Computed values

PBE gives Zr3VC4 (Pm-3m) (+1% biaxial strain in the (110) plane) an electronic density of states near the Fermi level (within about 0.2 eV) of 0.358 states/eV per atom.

When Mn0.50Zn0.50 (alloy, β1, CsCl type, Pm-3m) is measured, the ordered moment is 3.4 μB (for Mn, canted, total Mn moment, neutron diffraction). PBE predicts that MnZn (#221) (remark: not the ground state) has an electronic density of states near the Fermi level (within about 0.2 eV) of 0.512 states/eV per atom, a mean carrier speed at the Fermi energy of 3.104 10⁵ m/s and a maximum local spin moment of 2.795 μ_B.

PBE predicts that Zr₆NiZn (#200) has an electronic density of states near the Fermi level (within about 0.2 eV) of 1.289 states/eV per atom.

r2SCAN gives VPtNi (#47) an electronic density of states near the Fermi level (within about 0.2 eV) of 0.758 states/eV per atom.

optB88-vdW predicts that CuAlO₂ (#123) has an electronic density of states near the Fermi level (within about 0.2 eV) of 0.231 states/eV per atom and a mean carrier speed at the Fermi energy of 1.798 10⁵ m/s.

BLYP predicts that Pd₂Ge (#194) (at 4.5 GPa) has an electronic density of states near the Fermi level (within about 0.2 eV) of 0.532 states/eV per atom.

PBEsol predicts that D0a MoNi₃ ([010], [001] shear strain component = +2.25%) has an electronic density of states near the Fermi level (within about 0.2 eV) of 0.780 states/eV per atom, an E_strained − E_unstrained of 1.954 meV/atom and a shear stress σ_s of 2.423 GPa.

BLYP predicts that Ge₂Ga₂Te₅ (#164) (+1.2% (0001) biaxial strain) (remark: doubtful: the k-mesh, or the interpolation on it, may be too coarse) has an electronic density of states near the Fermi level (within about 0.2 eV) of 0.351 states/eV per atom.

PBEsol predicts that Sn2SbAuTe5 (P3m1) (on the lattice of Ge2SbAuTe5) has an electronic density of states near the Fermi level (within about 0.2 eV) of 0.450 states/eV per atom.

PBE predicts that AlIn (#221) has an electronic density of states near the Fermi level (within about 0.2 eV) of 0.466 states/eV per atom and a mean carrier speed at the Fermi energy of 14.07 10⁵ m/s.

WC predicts that CaMgTi₂P₄ (#123) has an electronic density of states near the Fermi level (within about 0.2 eV) of 0.335 states/eV per atom.

PBEsol predicts that Li₂ZrMoO₄ (#187) (under biaxial strain of +3% in the (0001) plane, other dimensions fixed) has an electronic density of states near the Fermi level (within about 0.2 eV) of 0.630 states/eV per atom and an E_strained − E_unstrained of 17.00 meV/atom.

WC gives Sr₂ZrRuO₆ (#123) (remark: not the ground state) an electronic density of states near the Fermi level (within about 0.2 eV) of 0.340 states/eV per atom, an electron spin polarization in an energy window around E_F of -14.64 % and a maximum local spin moment of 1.153 μ_B.

LDA predicts that Sn₂C₃Si₃ (#160) has an electronic density of states near the Fermi level (within about 0.2 eV) of 0.236 states/eV per atom.

LDA gives Ge₂Au₂Te₅ (#164) (in the Ge₂Ga₂Te₅ lattice) (remark: doubtful) an electronic density of states near the Fermi level (within about 0.2 eV) of 0.540 states/eV per atom.

PBEsol gives Si₂C₃ (#74) (at 9 GPa) (remark: doubtful: the k-mesh, or the interpolation on it, may be too coarse) an electronic density of states near the Fermi level (within about 0.2 eV) of 0.242 states/eV per atom.

PBEsol gives LaCo₂B₂ (#139) an electronic density of states near the Fermi level (within about 0.2 eV) of 0.429 states/eV per atom.

PBE gives GeCSi6 (R3) (-3% biaxial strain in the (0001) plane, other dimensions held) an electronic density of states near the Fermi level (within about 0.2 eV) of 0.161 states/eV per atom, an E_strained − E_unstrained of 21.37 meV/atom and an average in-plane stress (tensile positive) of -7.291 GPa.

PBE gives In₄P₃Cl₃ (#8) an electronic density of states near the Fermi level (within about 0.2 eV) of 0.152 states/eV per atom.

PBEsol predicts that AlZrCN (#123) (-0.75% (001) biaxial strain) has an electronic density of states near the Fermi level (within about 0.2 eV) of 0.245 states/eV per atom, an E_strained − E_unstrained of 2.193 meV/atom and an average in-plane stress (tensile positive) of -4.124 GPa.

PBE gives Mn₃Al (#225) (remark: not the ground state) an electronic density of states near the Fermi level (within about 0.2 eV) of 1.392 states/eV per atom, a mean carrier speed at the Fermi energy of 1.571 10⁵ m/s, an electron spin polarization in an energy window around E_F of 25.16 % and a maximum local spin moment of 0.878 μ_B.

PBE gives rock salt TiN (#225) (+1.5% strain along the [111] axis, no transverse cell relaxation) an electronic density of states near the Fermi level (within about 0.2 eV) of 0.435 states/eV per atom, a mean carrier speed at the Fermi energy of 6.854 10⁵ m/s, an E_strained − E_unstrained of 3.087 meV/atom and a uniaxial tensile stress (negative in compression) of 7.085 GPa.

PBEsol predicts that HfTaO₄ (#115) has an electronic density of states near the Fermi level (within about 0.2 eV) of 0.673 states/eV per atom.

rVV10 predicts that SbNbTe₄ (#187) has an electronic density of states near the Fermi level (within about 0.2 eV) of 0.878 states/eV per atom.

PW91 predicts that MoGa (#123) (at 3 GPa) has an electronic density of states near the Fermi level (within about 0.2 eV) of 0.903 states/eV per atom and a mean carrier speed at the Fermi energy of 5.588 10⁵ m/s.

PBEsol gives LiIrIn₂ (#225) an electronic density of states near the Fermi level (within about 0.2 eV) of 0.365 states/eV per atom, a mean carrier speed at the Fermi energy of 8.978 10⁵ m/s, a polycrystalline shear modulus in the Voigt-Reuss-Hill approximation of 43.85 GPa, a Hill-averaged Young's modulus of 117.2 GPa, a c11 of 143.8 GPa and a c12 of 106.8 GPa.

rev-vdW-DF2 gives B11 ZrAg an electronic density of states near the Fermi level (within about 0.2 eV) of 0.560 states/eV per atom and a mean carrier speed at the Fermi energy of 4.977 10⁵ m/s.

PBEsol gives Ga₂PN (#160) an electronic density of states near the Fermi level (within about 0.2 eV) of 0.080 states/eV per atom.

PBE gives CoCuAl2 (P4/mmm) an electronic density of states near the Fermi level (within about 0.2 eV) of 0.375 states/eV per atom, a mean carrier speed at the Fermi energy of 5.691 10⁵ m/s, an electron spin polarization in an energy window around E_F of 1.69 % and a maximum local spin moment of 0.506 μ_B.

PBE gives B2 AlRu (#221) an electronic density of states near the Fermi level (within about 0.2 eV) of 0.820 states/eV per atom, a mean carrier speed at the Fermi energy of 5.402 10⁵ m/s, an orientationally averaged unscreened plasma frequency of 7.720 eV and a directionally averaged resistivity–mean free path product of 5.593 10⁻¹⁶ Ω m².

When CaAl2 (Fd-3m) is measured, the Young's modulus is 85.5 GPa (nanoindentation) and the C11 is 97 GPa. LDA predicts that C15 CaAl2 (Fd-3m) has an electronic density of states near the Fermi level (within about 0.2 eV) of 0.447 states/eV per atom, a polycrystalline shear modulus in the Voigt-Reuss-Hill approximation of 46.11 GPa, a Hill-averaged Young's modulus of 110.0 GPa, a c11 of 120.6 GPa, a c12 of 29.24 GPa and a c44 of 46.42 GPa.

r2SCAN+rVV10 predicts that PbGe₃ (#115) (in the SnGe₃ lattice) has an electronic density of states near the Fermi level (within about 0.2 eV) of 0.079 states/eV per atom.